DFT results

Al2InB3N6 (Cm); DFT-PBEsol; electron effective mass 0.42 mₑ
BN (P-6m2), sheet, 3 layers; r²SCAN+rVV10; E_vac − E_VBM 6.02 eV
BrPTi2 (P-6m2), S dopant on a Br site, 11.1% S substitution; DFT-PBE; unit cell dimension a 3.359 Å; lattice constant c 6.864 Å; doped-site bond distance d_avg, averaged over the 6 nearest neighbours 2.626 Å; ΔV_atom/V_atom -1.516 %
MoSSe (Cm), two-dimensional structure, 1L nanosheet; r²SCAN+D3(BJ); cleaving energy 0.43 J/m²
1T-HfS2, two-dimensional structure, 2L; DFT (LDA); hole conductivity effective mass (directional harmonic mean) 0.240 mₑ
HfN4Ti7 (Amm2), S dopant on a N site (site 1 of 3), 1 out of 8; DFT-PBEsol; average DOS within approximately ±0.4 eV of the Fermi level 0.514 states/eV per atom
SnGe5 (P3m1), neutral Ge vacancy (site 5 of 5), 24-atom cell, Ge-rich; DFT-PBE; E_form 1.36 eV
Hg2S4SeZn3 (11-20) (R3m), thickness t = 7.9 Å; PBEsol+D3; CBM depth below vacuum 4.23 eV
As2GaIn3Sb2 (Pm); PBE+D3(BJ); average DOS within approximately ±0.4 eV of the Fermi level 0.406 states/eV per atom
Hf2N5NbZr2 (R3m), neutral N monovacancy (next to 3 Hf and 3 Nb), 40 atoms per supercell; DFT-PBE; average DOS within approximately ±0.4 eV of the Fermi level 0.343 states/eV per atom
C4Si3Ti (11-20) (P3m1), thickness t = 7.8 Å; DFT-HSE06; theoretical VBM–CBM gap 1.52 eV
Ge2Si3 (C2/m), P dopant on a Si site (next to 4 Ge), 1 out of 18; MS2 (remark: doubtful: it includes the strain energy of another functional's geometry); substitutional energy 0.49 eV
BrCs4I3 (Im-3m); MS2; enthalpy of mixing ΔH_mix from the Pm-3m end members CsBr and CsI 11.41 meV per atom
O4SiZn2 (010) (Pbam), thickness t = 9.4 Å; DFT (LDA) (remark: doubtful: it includes the strain energy of another functional's geometry); γ_surf 1.51 J/m²
CdHgAsI (R3m), (11-20) surface, 9.2 Å film; DFT-PBEsol; CBM depth below vacuum 3.99 eV
AlAsInP (Cm); PBEsol+D3(BJ) (remark: doubtful: it includes the strain energy of another functional's geometry); enthalpy of mixing ΔH_mix from the Cm end members InAlAs2 and InAlP2 3.194 meV per atom
GeSi (R3m), neutral Ge monovacancy (next to 4 Si), 32 atoms per supercell; DFT-r2SCAN; theoretical occupied-unoccupied gap 0.000 eV
GePt2Si, (100) thin film, ca. 7 Å thick, in the ordered crystal's own setting; DFT-PBE; average DOS within approximately ±0.2 eV of the Fermi level 0.389 states/eV per atom
GaPd2Sb (Pmn21); DFT-PBEsol; average DOS within approximately ±0.2 eV of the Fermi level 0.289 states/eV per atom
face-centered cubic Pt, neutral lattice vacancy, 27 atoms per supercell; DFT-PBEsol; average DOS within approximately ±0.4 eV of the Fermi level 1.381 states/eV per atom
B2FeV (010) (Amm2), thickness t = 7.5 Å; DFT-PBE; γ_surf 3.61 J/m²
Ga5P4As (Cm); HSE06@PBE; theoretical VBM–CBM gap 2.15 eV; vs experiment: GaP0.8As0.2 (alloy, F-43m): band gap = 2.06 eV (polycrystal, indirect, photovoltaic and luminescence)
InGaAlAs3 (P3m1), (11-20) surface, 6.2 Å film; DFT-PBE; E_vac − E_VBM 5.08 eV
ClO3Rb (R3m), neutral O monovacancy, 35 atoms per supercell; DFT-PBE; mean outward NN displacement Δr around the defect -0.080 Å; greatest distance moved by any host atom 0.229 Å
AlN4Sc3 (Pm-3m); DFT (LDA); enthalpy of mixing ΔH_mix from the Fm-3m end members ScN and AlN 121.3 meV per atom
HfO4Si (I41md); MACE-MPA-0+D3(BJ) (machine-learned potential); volume 10.1 Å3/atom; vs experiment: HfO4Si (I41/amd): volume = 10.73 Å³/atom (diffraction)
HfNi2Sb (10-10) (P63/mmc), thickness t = 10.8 Å; DFT-PBEsol; work function Φ 3.90 eV
AlBN2 (100) (Pmn21), thickness t = 7.1 Å; DFT-PBEsol; E_vac − E_VBM 5.32 eV
CdIn2Se4 (101) (I-42m), thickness t = 10.4 Å; HSE06@PBE; theoretical VBM–CBM gap 1.80 eV; vs experiment: bulk CdIn2Se4 (α, P-42m): band gap = 1.55 eV (indirect, photoconductivity)
Cu6Ni (C2/m); DFT-PBE; volume 11.7 Å3/atom
Fe (110) (Fm-3m), thickness t = 9.6 Å; DFT-PBEsol (remark: doubtful); mean nearest-neighbour (NN) spacing 2.322 Å; film thickness measured between the outermost atomic centers 8.157 Å; closest atom–atom distance 2.289 Å
Al2CuMg (001) (Cmcm), thickness t = 14.2 Å; DFT-PBEsol; mean nearest-neighbour (NN) spacing 2.529 Å; film thickness measured between the outermost atomic centers 13.40 Å; closest atom–atom distance 2.463 Å